{"formula": "CoNi2Ag", "sg": "R-3m, #166", "xc": "r²SCAN", "net magnetic moment μ [μB/atom]": 0.84}
{"formula": "TiSnPtS6", "sg": "R3", "case": "+2.4% biaxial strain in the (0001) plane, other dimensions held", "xc": "r²SCAN+D3(BJ)", "remark": "doubtful: the cells may differ in a second way, such as a distortion that only some of them made, so their differences needn't come from the stated change", "maximum first-shell bond length around sulfur [angstrom]": 2.609}
{"formula": "ScGaAlN3", "sg": "I4mm", "case": "+4.5% biaxial strain in the (110) plane", "xc": "HSE06", "volume [Å3/atom]": 10.3}
{"formula": "HfTaIn4", "sg": "P4/mmm, #123", "case": "(001) in-plane biaxial strain of +2%, no out-of-plane cell relaxation", "xc": "HSE06", "remark": "without LO-TO splitting", "highest Γ-point phonon frequency [cm^-1]": 160}
{"formula": "NbRh2Pd", "sg": "P4/mmm, #123", "xc": "PBEsol", "remark": "without LO-TO splitting", "highest Γ-point phonon frequency [cm^-1]": 220}
{"formula": "HfTiMoPt", "sg": "P4mm, #99", "xc": "PBEsol", "θD from the mean sound velocity [K]": 299.9}
{"formula": "Pb3Zr2SnO9", "sg": "P3m1, #156", "xc": "LDA", "remark": "doubtful: it includes the strain energy of another functional's geometry", "heat of formation [eV/atom]": -2.51}
{"formula": "Ge6SiO8", "sg": "F-43m", "xc": "HSE06+BSE", "median optical transition energy E_med [eV]": 6.222}
{"formula": "BeZnS2", "sg": "I-42d, #122", "xc": "mBJ", "calculated smallest direct gap [eV]": 4.378}
{"formula": "Cd6S2SeTe3", "sg": "P3m1", "xc": "PBEsol", "compression modulus [GPa]": 47}
{"formula": "Cd2Hg2ZnS5", "sg": "I-4m2, #119", "case": "under biaxial strain of -1.5% in the (001) plane", "xc": "r²SCAN", "calculated smallest direct gap [eV]": 0.862}
{"formula": "Y2CN2O2", "sg": "P-3m1", "xc": "DD-PBE0", "calculated smallest direct gap [eV]": 6.049}
{"formula": "Ta3Nb2CN4", "sg": "P-6m2", "xc": "r²SCAN-L", "heat of formation [eV/atom]": -1.10}
{"formula": "BiSbGeO5", "sg": "Cm, #8", "xc": "r²SCAN+D3(BJ)", "calculated energy gap [eV]": 2.85}
{"formula": "CsRb2MgBr5", "sg": "Immm, #71", "case": "under biaxial strain of -0.75% in the (100) plane", "xc": "r²SCAN", "remark": "without LO-TO splitting", "highest Γ-point phonon frequency [cm^-1]": 219}
{"formula": "NaSbF6", "sg": "R-3, #148", "xc": "LDA", "volume [Å3/atom]": 13.4, "expt.": "NaSbF6 (Fm-3m): volume 17.13 Å³/atom (diffraction)"}
{"formula": "Rb3NbO4", "sg": "Imm2, #44", "xc": "r²SCAN", "remark": "without LO-TO splitting", "highest Γ-point phonon frequency [cm^-1]": 841}
{"formula": "Ca2MgBiAs", "sg": "Cmc21, #36", "xc": "PET-OMAD-S (machine-learned potential)", "compression modulus [GPa]": 39}
{"formula": "Cu2CdTiS2Te2", "sg": "Fmm2, #42", "case": "P = 2 GPa", "xc": "PBEsol", "volume [Å3/atom]": 22.7}
{"formula": "Na2AgCl3", "sg": "Immm, #71", "case": "under biaxial strain of +1% in the (001) plane", "xc": "r²SCAN", "remark": "without LO-TO splitting", "highest Γ-point phonon frequency [cm^-1]": 182}
{"formula": "Sn2PbSi", "sg": "P3m1, #156", "case": "P = 4.5 GPa", "xc": "r²SCAN", "volumetric strain [%]": -7.974}
{"formula": "Mg2SeTe", "sg": "P4/mmm", "xc": "r²SCAN", "volume [Å3/atom]": 23.5}
{"formula": "Mg2LuNbO6", "sg": "R3, #146", "xc": "MVS", "remark": "doubtful", "hole effective mass (harmonic mean over directions) [m_0]": 2.014}
{"formula": "Hf2ZrCN2", "sg": "P3m1, #156", "xc": "PET-MAD-S 1.6 (machine-learned potential)", "heat of formation [eV/atom]": -1.72}